Calculated properties

Calculations on CuCNSe (space group No. 186) (in the CuCNS lattice) with r2SCAN meta-GGA yield an onset energy of strong light absorption (abs. coeff. 10/μm) of 3.258 eV, a 589 nm reflectivity of 19.14 %, a refractive index at 589 nm of 2.556, an extinction coefficient k at 589 nm of 0.000, a refractive index at 193 nm of 1.490 and an extinction coefficient k at 193 nm of 0.986.
With DFT-LDA, we obtain for Ti₂CoCu (space group No. 123) (in the Ti₂CoAu lattice) a magnetic moment per atom of 0.09 μ_B/atom.
With HSEsol, we obtain for C₇H₉NO₂Se (space group No. 1) a calculated direct band gap of 5.160 eV.
Calculations on ordered In₀.₅Ga₀.₅Bi (space group No. 122) (biaxially strained by +1.2% in the (001) plane) with DFT (PBEsol) yield a calculated band gap of 0.00 eV.
With SevenNet-0 (machine-learned potential), we obtain for UZnGa (space group No. 194) a G_H of 32.17 GPa, a Hill-averaged Young's modulus of 86.18 GPa, a C11 of 129.9 GPa, a C12 of 83.80 GPa, a C13 of 62.93 GPa and a C33 of 127.6 GPa.
With HSE12, we obtain for Mg3Cd4Se7 (space group R3m) a volume per atom of 27.7 Å³/atom.
Calculations on TaSe₂ (space group No. 42) with r2SCAN+D3(BJ) yield a unit-cell parameter a of 3.457 angstrom, a unit cell dimension b of 13.04 angstrom, a cell length c of 5.952 angstrom, a crystallographic density D_x of 8.390 g/cm^3 and an avg. NN distance r_NN of 2.589 angstrom. Measurements on TaSe2 (α) find a density of 8.6 g/cm³.
With r2SCAN+D3(BJ), we obtain for stibnite (Sb₂S₃) a unit-cell parameter a of 11.44 angstrom, a unit cell dimension b of 3.834 angstrom, a cell length c of 11.16 angstrom, a crystallographic density D_x of 4.610 g/cm^3 and an avg. NN distance r_NN of 2.506 angstrom. When Sb2S3 (Pnma) is measured, a = 11.33, b = 3.83, c = 11.25 Å (diffraction, on the paper's own axes) and the density is 4.6 g/cm³ (293 K).
Calculations on Sc₄In₃N₇ (space group No. 139) (I4/mmm chemical order, 19% hetero-pairs) with vdW-DF-C09 (remark: doubtful: it includes the strain energy of another functional's geometry) yield a ΔH_f of -1.44 eV per atom.
Calculations on Mg₂BeCd₃Te₆ (space group No. 156) with r2SCAN meta-GGA yield an elastic Debye temperature θ_D of 180.4 K.
With HSE06 hybrid DFT, we obtain for CsCdBiBr6 (space group P-31c) a crystallographic density D_x of 4.061 g/cm^3, an avg. NN distance r_NN of 2.907 angstrom, a unit-cell parameter a of 7.370 angstrom, a cell length c of 16.23 angstrom and an average distance from the Cd site to its 6 nearest neighbors of 2.802 angstrom.
With DFT (PBEsol), we obtain for Nb₃Al (space group No. 123) a K_0 of 168 GPa. When Nb3Al (Pm-3n) is measured, the bulk modulus is 177 GPa (powder).
Calculations on Ca₂Ti₂As₂OCl₂ (space group No. 139) (biaxially strained by -1.5% in the (001) plane) with HSE06 hybrid DFT yield a calculated band gap of 0.00 eV.
Calculations on Ga₂AsBi (space group No. 122) (at p = 1.5 GPa) with optPBE-vdW yield a volume per atom of 27.7 Å³/atom.
Calculations on MnFe₃Pd₃Ni (space group No. 25) (+2.4% biaxial strain parallel to (001), zero out-of-plane strain) with r2SCAN meta-GGA (remark: doubtful: the average over energy may be far from the value at the Fermi level itself, and can even change the other way) yield a DOS within ~0.2 eV of E_F of 0.619 states/eV per atom.
With HSE06 hybrid DFT, we obtain for ScTiTaO₆ (space group No. 163) a ΔH_f of -3.28 eV per atom.